PBE+D3 gives cubic potassium fluoride (001) in Fm3̄m (thickness t = 10.6 Å) an ionization potential (IP) of 6.03 eV. In the lab, KF (Fm-3m) shows an ionisation energy of 10.44 eV (photoelectric threshold). DFT (PBEsol) gives orthorhombic calcium iodide (001) in Pnnm (thickness t = 9.1 Å) an ionization potential (IP) of 6.23 eV. DFT (PBE) predicts that the (100) surface of Si2CGe in Pmn21 (10.0 Å film) has an ionization potential (IP) of 4.84 eV. PBE+D3 gives a sheet of Sb2Se3 an ionization potential (IP) of 5.34 eV. PBE0@PBE predicts that the (010) surface of Na2CdSnSe4 in C2/m (8.0 Å film) has an ionization potential (IP) of 6.40 eV. HSEsol gives cubic NaAgO (110) in F4̄3m (thickness t = 6.0 Å) an ionization potential (IP) of 4.54 eV. RPBE+D3 predicts that tetragonal tin disulfide (110) in I4̄2d (thickness t = 7.6 Å) has an ionization potential (IP) of 6.12 eV. When SnS2 (P-3m1) is measured, the ionisation energy is 6.44 eV (single crystal, 300 K, slight surface contamination, possible band bending, XPS). DFT (PBE) predicts that monoclinic Al₅GaSb₆ (010) in Cm (thickness t = 19.8 Å) has an ionization potential (IP) of 4.74 eV. DFT (PBEsol) gives monoclinic LiAgTa₂Te₆ (010) in C2/m (thickness t = 7.3 Å) an ionization potential (IP) of 4.90 eV. DFT (PBEsol) gives orthorhombic In₃PAsSb (100) in Imm2 (thickness t = 8.9 Å) an ionization potential (IP) of 4.64 eV. DFT-LDA predicts that trigonal ordered Si₀.₅Ge₀.₂₅Sn₀.₂₅ (112̄0) in P3m1 (4.1 Å layer with hydrogen surface passivation) has an ionization potential (IP) of 5.56 eV. HSE06@PBE gives a freestanding sheet of triclinic lead oxalate in P1̄ (layer number N = 1) an ionization potential (IP) of 6.96 eV. optB88-vdW predicts that trigonal B₂NP (112̄0) in P3m1 (thickness t = 7.2 Å) has an ionization potential (IP) of 5.17 eV. DFT (PBE) gives trigonal YScInN₃ (112̄0) in P3m1 (thickness t = 10.1 Å) an ionization potential (IP) of 3.68 eV. PBE+D3(BJ) predicts that the (11-20) surface of AlBiO3 in R-3 (5.0 Å film) has an ionization potential (IP) of 5.95 eV. SCAN gives monoclinic Ge₂SiC₃ (010) in Cm (thickness t = 9.6 Å) an ionization potential (IP) of 4.78 eV. rev-vdW-DF2 gives the (111) surface of C in Fd-3m (12.3 Å film, hydrogen-capped) an ionization potential (IP) of 3.84 eV. HSE06@PBE gives the (010) surface of Li3AuS2 in Ibam (5.6 Å film) an ionization potential (IP) of 4.78 eV. HSE06@PBE gives tetragonal bismuth oxysulfide (100) in I4/mmm (thickness t = 7.6 Å) an ionization potential (IP) of 5.49 eV. PBE+D3(BJ) predicts that orthorhombic silica (110) in C222₁ (thickness t = 12.9 Å) has an ionization potential (IP) of 6.77 eV. As measured, SiO2 (amorphous) has an ionisation energy of 9.4 eV. DFT (PBEsol) predicts that a sheet of HfSnS4 has an ionization potential (IP) of 6.52 eV. DFT (PBE) predicts that rhombohedral CdHgAsI (112̄0) in R3m (thickness t = 6.9 Å) has an ionization potential (IP) of 5.52 eV. PBE+D3(BJ) predicts that orthorhombic ordered InAs₀.₅Sb₀.₅ (100) in Pmn2₁ (thickness t = 6.8 Å) has an ionization potential (IP) of 4.69 eV. DFT (PBEsol) gives wurtzite gallium phosphide (101̄0) in P6₃mc (thickness t = 10.0 Å) an ionization potential (IP) of 5.23 eV. Experiment gives GaP (F-43m) an ionisation energy of 5.86 eV. DFT (PBE) predicts that the (110) surface of GaAlN2 in P4/mmm (8.3 Å film) has an ionization potential (IP) of 4.31 eV. rev-vdW-DF2 gives chalcopyrite zinc tin phosphide (110) in I4̄2d (thickness t = 6.0 Å) an ionization potential (IP) of 5.32 eV. Measurements on ZnSnP2 (I-42d) find an ionisation energy of 5.2 eV. HSE06@PBE predicts that a freestanding sheet of monoclinic ordered BiSbSe₁.₅Te₁.₅ in Cm (layer count 2) (remark: doubtful) has an ionization potential (IP) of 5.61 eV. DFT-LDA gives zinc-blende indium bismuthide (110) (thickness t = 4.7 Å) an ionization potential (IP) of 4.65 eV. DFT (PBEsol) gives the (001) surface of rutile SnO2 in P42/mnm (6.4 Å film) an ionization potential (IP) of 6.93 eV. As measured, SnO2 (P42/mnm) has an ionisation energy of 7.9 eV (valence band maximum relative to vacuum). DFT (PBEsol) gives tetragonal ordered Cd₀.₈Hg₀.₂Te (100) in I4̄ (thickness t = 15.4 Å) an ionization potential (IP) of 5.13 eV. DFT (PBEsol) predicts that trigonal Ga₃AsSb₂ (112̄0) in P3m1 (thickness t = 8.5 Å) has an ionization potential (IP) of 4.69 eV. HSE06@PBE predicts that a freestanding sheet of monoclinic WSSe in Cm (layer count 2) has an ionization potential (IP) of 5.24 eV.